PBEsol run on rutile MoO2 in P42/mnm finished: volume = 11 A^3/atom [observed: volume 11.02 Å³/atom (diffraction)]
PBEsol run on GeTiO4 in Pmmm finished: volume = 10 A^3/atom
r²SCAN run on InAl₂GaO₆ in #146 finished: volume = 10 A^3/atom
r²SCAN run on Nb in Im-3m, at 15 GPa finished: volume = 17 A^3/atom [observed: Nb (Im-3m) at ambient pressure: volume 17.98 Å³/atom (diffraction)]
PET-OMAD-S (machine-learned potential) run on Al₂Cu in #164 finished: volume = 14 A^3/atom [observed: Al2Cu (I4/mcm): volume 14.96 Å³/atom (diffraction)]
LDA run on Ti in Im-3m finished: volume = 16 A^3/atom [observed: volume 17.68 Å³/atom (298 K, diffraction)]
PBEsol run on Hf₂VPtSi₄ in #6, +2% uniaxial strain along [100] finished: volume = 16 A^3/atom
PBEsol run on CrWN₂ in #25, -2% uniaxial strain along [010] finished: volume = 9 A^3/atom
r²SCAN run on CeCuSiH in #164 finished: volume = 15 A^3/atom
PBE run on TiSiO4 in P-6m2, +0.5% uniaxial strain along [11-20] finished: volume = 21 A^3/atom
SevenNet-l3i5 (machine-learned potential) run on Ta₃SbS₁₀ in #25 (remark: doubtful: it relaxed to a cell whose proportions differ from the given one's by over 8%) finished: volume = 26 A^3/atom
PET-MAD-S 1.6 (machine-learned potential) run on Ga₆AsSb₅ in #8, +0.5% biaxial strain in the (001) plane finished: volume = 28 A^3/atom